Calculated properties

Crystal  Space group  System  observed  Functional  Remark  Result
Mn<sub>3</sub>Al<sub>4</sub>  Immm  -  -  DFT-PBEsol  -  DOS within ~0.2 eV of E<sub>F</sub> 0.721 states/eV per atom; spin polarization near E<sub>F</sub> -38.22 %; maximum local spin moment 2.473 μB
LaRuC<sub>2</sub>  Amm2  -  -  MS1  -  DOS within ~0.2 eV of E<sub>F</sub> 0.420 states/eV per atom; mean Fermi speed 3.789 10⁵ m/s
Y<sub>2</sub>ZrCu<sub>6</sub>  P6/mmm  -  -  DFT-r2SCAN  -  DOS within ~0.2 eV of E<sub>F</sub> 0.660 states/eV per atom
La<sub>4</sub>InGaN<sub>2</sub>  P-6m2  -  -  BEEF-vdW  -  DOS within ~0.2 eV of E<sub>F</sub> 1.156 states/eV per atom
Cr<sub>3</sub>N<sub>2</sub>  R-3c  -  -  DFT-HSE06  -  DOS within ~0.2 eV of E<sub>F</sub> 0.531 states/eV per atom
Cr<sub>3</sub>IrN  Pm-3m  -  -  vdW-DF-C09  -  DOS within ~0.2 eV of E<sub>F</sub> 1.312 states/eV per atom; maximum local spin moment 0.000 μB
TiAu2  P6/mmm  -  -  optB86b-vdW  -  DOS within ~0.2 eV of E<sub>F</sub> 0.724 states/eV per atom; mean Fermi speed 4.214 10⁵ m/s
Na<sub>2</sub>CuTlF<sub>6</sub>  Fm-3m  -  -  DFT-PBEsol  -  DOS within ~0.2 eV of E<sub>F</sub> 0.265 states/eV per atom; spin polarization near E<sub>F</sub> -72.38 %; maximum local spin moment 0.291 μB
NiAgPd<sub>2</sub>In<sub>2</sub>  P3m1  -  -  TM  -  DOS within ~0.2 eV of E<sub>F</sub> 0.452 states/eV per atom
TaNb2CN2  P-3m1  -  -  DFT-r2SCAN  -  DOS within ~0.2 eV of E<sub>F</sub> 0.420 states/eV per atom
ZrIr2Co  P4/mmm  -3.6% biaxial strain in the (100) plane  -  HISS+SOC  -  DOS within ~0.2 eV of E<sub>F</sub> 0.392 states/eV per atom; mean Fermi speed 6.227 10⁵ m/s; strain energy per atom 36.57 meV atom⁻¹; half-trace of the in-plane stress tensor (compression negative) -11.73 GPa
V<sub>3</sub>Te<sub>2</sub>Se<sub>4</sub>  Cm  under uniaxial strain of +2% in the [010] direction  -  TASK  -  DOS within ~0.2 eV of E<sub>F</sub> 0.436 states/eV per atom
Hf2NbSe2Te4  P3m1  +1.5% biaxial strain in the (0001) plane  -  LDA+SOC  -  DOS within ~0.2 eV of E<sub>F</sub> 0.442 states/eV per atom
Fe<sub>3</sub>Co<sub>3</sub>Pt<sub>2</sub>  Pmm2  -  -  DFT (LDA)  -  DOS within ~0.2 eV of E<sub>F</sub> 1.097 states/eV per atom; spin polarization near E<sub>F</sub> -50.80 %; maximum local spin moment 2.638 μB
Ru<sub>3</sub>Ag<sub>2</sub>Cu<sub>2</sub>  I4mm  -  -  optB88-vdW  -  DOS within ~0.2 eV of E<sub>F</sub> 1.025 states/eV per atom
Ta<sub>2</sub>TiMoSi<sub>4</sub>  Pmm2  under uniaxial strain of -0.5% in the [010] direction  -  DFT-HSE06  -  DOS within ~0.2 eV of E<sub>F</sub> 0.315 states/eV per atom; strain energy per atom 0.341 meV atom⁻¹; axial stress under uniaxial loading (tensile positive) -1.263 GPa
SrMnNiAs<sub>2</sub>  I-4m2  -  -  DFT-PBEsol  -  DOS within ~0.2 eV of E<sub>F</sub> 0.592 states/eV per atom; spin polarization near E<sub>F</sub> 38.50 %; maximum local spin moment 2.878 μB
Ag<sub>2</sub>CuIn  P4/mmm  -  -  DFT-PBEsol  -  DOS within ~0.2 eV of E<sub>F</sub> 0.288 states/eV per atom
Y<sub>4</sub>CdAuZn<sub>2</sub>  Pmm2  -  -  DFT-r2SCAN  -  DOS within ~0.2 eV of E<sub>F</sub> 0.720 states/eV per atom
RePt<sub>3</sub>  P6<sub>3</sub>/mmc  -  -  WC  doubtful  DOS within ~0.2 eV of E<sub>F</sub> 0.925 states/eV per atom
Co<sub>2</sub>Cu<sub>2</sub>Ni<sub>3</sub>  Cm  -  -  DFT-HSE06  doubtful: the cell isn't fully relaxed  DOS within ~0.2 eV of E<sub>F</sub> 0.304 states/eV per atom; spin polarization near E<sub>F</sub> -24.31 %; maximum local spin moment 2.064 μB
Zr2RuPt3Si4  P-4m2  -  -  WC  -  DOS within ~0.2 eV of E<sub>F</sub> 0.341 states/eV per atom
V<sub>2</sub>Ni<sub>3</sub>Pd<sub>3</sub>  Fmmm  using the V<sub>2</sub>Pd<sub>3</sub>Au<sub>3</sub> cell parameters  -  WC  -  DOS within ~0.2 eV of E<sub>F</sub> 1.588 states/eV per atom; spin polarization near E<sub>F</sub> 89.66 %; maximum local spin moment 1.886 μB
B8 aluminium arsenide  -  +2% biaxial strain in (0001), no Poisson relaxation  -  DFT-HSE06  -  DOS within ~0.2 eV of E<sub>F</sub> 0.138 states/eV per atom; strain energy per atom 9.191 meV atom⁻¹; half-trace of the in-plane stress tensor (compression negative) 4.009 GPa
TaRh  P4/mmm  -  -  WC  -  DOS within ~0.2 eV of E<sub>F</sub> 0.732 states/eV per atom; mean Fermi speed 6.418 10⁵ m/s
Ti<sub>3</sub>Cu<sub>4</sub>  I4/mmm  -  ordered moment 0.17 μB (single crystal, for Ti, 5 K, single-crystal neutron diffraction)  DFT-PBEsol  -  DOS within ~0.2 eV of E<sub>F</sub> 0.522 states/eV per atom; spin polarization near E<sub>F</sub> 1.68 %; maximum local spin moment 0.248 μB
ScAlSi2  P-3m1  on the lattice of YAlSi2  -  r2SCAN+SOC  -  DOS within ~0.2 eV of E<sub>F</sub> 0.282 states/eV per atom
CaMgCo<sub>2</sub>Si<sub>2</sub>  P-3m1  -  -  DFT-r2SCAN  -  DOS within ~0.2 eV of E<sub>F</sub> 0.334 states/eV per atom; spin polarization near E<sub>F</sub> 27.01 %; maximum local spin moment 0.623 μB
MoP2  C2/m  +2.4% uniaxial strain along [001], other dimensions held  -  r2SCAN+SOC  -  DOS within ~0.2 eV of E<sub>F</sub> 0.208 states/eV per atom; strain energy per atom 9.567 meV atom⁻¹; axial stress under uniaxial loading (tensile positive) 8.713 GPa
CoNi2Cu5  C2/m  -  -  SCAN  -  DOS within ~0.2 eV of E<sub>F</sub> 0.594 states/eV per atom; spin polarization near E<sub>F</sub> -40.72 %; maximum local spin moment 1.873 μB
NbFe<sub>4</sub>Rh  F-43m  AFM ↑↑↓↓  -  DFT (LDA)  -  DOS within ~0.2 eV of E<sub>F</sub> 1.936 states/eV per atom; maximum local spin moment 1.140 μB; relative energy ΔE (FM start = 0) 113.1 meV per Fe atom
Zr<sub>3</sub>Te<sub>2</sub>  I4/mmm  (001) in-plane biaxial strain of +1.5%  -  r2SCAN+D3(BJ)  -  DOS within ~0.2 eV of E<sub>F</sub> 0.429 states/eV per atom; strain energy per atom 7.214 meV atom⁻¹; half-trace of the in-plane stress tensor (compression negative) 3.019 GPa